monoclinic potassium lutetium tungstate by BLYP (remark: the highest of several in any direction) -> longitudinal optical phonon frequency at the Γ point 889 1/cm
cesium sulfate (Pnma, no. 62) by hybrid DFT (HSE06) -> V/N 20.9 A^3/atom [lab value: volume = 20.13 Å³/atom (diffraction)]
Ba3InS4Cl (I4/mcm) by rVV10 -> length of lattice vector a 8.398 Å, lattice parameter c 14.576 Å [lab value: a = 8.361, c = 14.381 Å (296 K, diffraction)]
BaSi2O5 (Pnma) by revPBE+D3 -> calculated minimum direct energy gap 5.28 eV